{"compound": "RbO3Br", "space_group": "R3m", "system": "-1% biaxial strain in the (0001) plane", "method": "PET-OMAD-S (machine-learned potential)", "volume [Å³ per atom]": 17.6}
{"compound": "VNbC2", "space_group": "P-6m2", "method": "AM05", "volume [Å³ per atom]": 11.7}
{"compound": "AlB3N4", "space_group": "Cm", "method": "LDA", "volume [Å³ per atom]": 6.9}
{"compound": "cubic indium phosphide", "space_group": "F-43m", "observed": "volume = 25.27 Å³/atom (diffraction)", "method": "PBEsol", "volume [Å³ per atom]": 25.4}
{"compound": "boron nitride (BN)", "space_group": "F-43m", "system": "+2.4% uniaxial strain along [110]", "observed": "unstrained BN (F-43m): volume = 5.91 Å³/atom (diffraction)", "method": "non-SCC DFTB (tight binding)", "volume [Å³ per atom]": 6.5}
{"compound": "zinc-blende boron phosphide", "space_group": "F-43m", "observed": "volume = 11.68 Å³/atom (diffraction)", "method": "TPSS", "volume [Å³ per atom]": 11.7}
{"compound": "titanium monosilicide (TiSi)", "space_group": "Fm-3m", "method": "PW91", "volume [Å³ per atom]": 16.6}
{"compound": "θ-tantalum nitride", "space_group": "P-6m2", "system": "at 12 GPa", "observed": "TaN (P-6m2) at ambient pressure: volume = 10.78 Å³/atom (diffraction)", "method": "PET-MAD-S 1.6 (machine-learned potential)", "volume [Å³ per atom]": 10.3}
{"compound": "B2NP", "space_group": "P-4m2", "system": "+0.5% uniaxial strain along [001]", "method": "GFN1-xTB (tight binding)", "volume [Å³ per atom]": 8.9}
{"compound": "NaAs3", "space_group": "R-3m", "method": "PBEsol", "volume [Å³ per atom]": 33.1}
{"compound": "TaMoW2", "space_group": "P4/mmm", "method": "PBE", "volume [Å³ per atom]": 16.5}
{"compound": "zinc-blende indium antimonide", "observed": "volume = 34.12 Å³/atom (diffraction)", "method": "PBE", "volume [Å³ per atom]": 36.2}
{"compound": "InGaN2", "space_group": "P3m1", "method": "r2SCAN", "volume [Å³ per atom]": 13.6}
{"compound": "SrMg2Bi2", "space_group": "P-3m1", "method": "PET-MAD-S 1.6 (machine-learned potential)", "volume [Å³ per atom]": 32.4}
{"compound": "Mg2Sb", "space_group": "Fm-3m", "method": "PET-MAD-S 1.6 (machine-learned potential)", "volume [Å³ per atom]": 26.8}
{"compound": "SrCaTe2", "space_group": "P4/mmm", "method": "PBEsol", "volume [Å³ per atom]": 33.7}
{"compound": "Al3Ag", "space_group": "Pm-3m", "method": "PBEsol", "volume [Å³ per atom]": 16.4}
{"compound": "hexagonal vanadium diboride", "system": "at 15 GPa", "observed": "VB2 (P6/mmm) at ambient pressure: volume = 7.82 Å³/atom (diffraction)", "method": "PBE", "volume [Å³ per atom]": 7.5}
{"compound": "gamma-Cu3Sn", "space_group": "Fm-3m", "observed": "Cu3Sn (Cmcm): volume = 14.29 Å³/atom (293 K, diffraction)", "method": "r2SCAN+SOC", "volume [Å³ per atom]": 14.1}
{"compound": "AlB2-type yttrium diboride", "space_group": "P6/mmm", "observed": "volume = 11.98 Å³/atom (diffraction)", "method": "MACE-MPA-0 (machine-learned potential)", "volume [Å³ per atom]": 11.9}
{"compound": "alpha-GeTe", "space_group": "R3m", "system": "-1% biaxial strain in the (0001) plane", "observed": "unstrained GeTe (Fm-3m): volume = 26.81 Å³/atom (diffraction)", "method": "PBE", "volume [Å³ per atom]": 27.8}
{"compound": "AgNi2Sn", "space_group": "Fm-3m", "method": "PBEsol", "volume [Å³ per atom]": 14.1}
{"compound": "YGa2", "space_group": "P6/mmm", "system": "at 4 GPa", "observed": "YGa2 (P6/mmm) at ambient pressure: volume = 21.05 Å³/atom (diffraction)", "method": "PBEsol", "volume [Å³ per atom]": 19.2}
{"compound": "rhombohedral antimony", "space_group": "R-3m", "observed": "volume = 30.14 Å³/atom (diffraction)", "method": "PBEsol", "volume [Å³ per atom]": 29.8}
{"compound": "B3Sb2As", "space_group": "Imm2", "method": "LDA", "volume [Å³ per atom]": 16.0}
{"compound": "hcp zinc", "space_group": "P6_3/mmc", "system": "at 15 GPa", "observed": "Zn (P63/mmc) at ambient pressure: volume = 15.21 Å³/atom (diffraction)", "method": "BLYP", "volume [Å³ per atom]": 13.8}
{"compound": "LiIrIn2", "space_group": "Fm-3m", "observed": "volume = 16.88 Å³/atom (diffraction)", "method": "LDA", "volume [Å³ per atom]": 16.1}
{"compound": "rock-salt cesium fluoride", "observed": "volume = 27.11 Å³/atom (diffraction)", "method": "PBEsol", "volume [Å³ per atom]": 26.5}
{"compound": "Pt", "space_group": "Fm-3m", "system": "+3% uniaxial strain along [110]", "observed": "unstrained Pt (Fm-3m): volume = 15.09 Å³/atom (diffraction)", "method": "GFN1-xTB (tight binding)", "volume [Å³ per atom]": 17.3}
{"compound": "Ca6As2PI3", "space_group": "C2/m", "method": "LDA", "volume [Å³ per atom]": 28.5}
{"compound": "B3 aluminum phosphide", "system": "-2% biaxial strain in the (001) plane", "method": "GFN1-xTB (tight binding)", "volume [Å³ per atom]": 21.1}
{"compound": "ZrW3Al2C2", "space_group": "P3m1", "method": "r2SCAN", "volume [Å³ per atom]": 14.0}